DFT results

| Formula | Space group | Theory | Mean atomic volume [Å³ per atom] | observed |
|---|---|---|---|---|
| Cs₂ReI₆ | Fm3̄m | r2SCAN | 44 | - |
| K2Li3InTe4 | P-3m1 | HSEsol | 30 | - |
| Ni3SiAs5 | Pmn21 | r2SCAN | 16 | - |
| Tl₂TeCl₆ | P2₁/c | PBE | 34 | Tl2TeCl6 (Fm-3m): volume 28.68 Å³/atom (diffraction) |
| NaBH4 | F-43m | PBE | 11 | - |
| Ca₂Pt₂Hg | Immm | r2SCAN | 22 | - |
| Sc₂Cl₃ | C2/m | r2SCAN | 23 | - |
| antifluorite Be₂C | - | r2SCAN | 7 | volume 6.77 Å³/atom (diffraction) |
| LaCuGa | Pnma | r²SCAN+rVV10 | 20 | - |
| LiHB₂O₄ | P2₁ | r2SCAN | 7 | - |
| WMoO₆ | R3m | r2SCAN | 14 | - |
| 3R-NbS₂ | R3m | r2SCAN | 21 | - |
| U2Mn3FeGe4 | C2/m | r2SCAN | 18 | - |
| LiLuSe2 | R-3m | PBE | 22 | - |
| W4Fe3Co2Si3 | Amm2 | r2SCAN | 12 | - |
| Sr₃Rh₄Pd₂Zn₆ | I4/mmm | r²SCAN+rVV10 | 19 | - |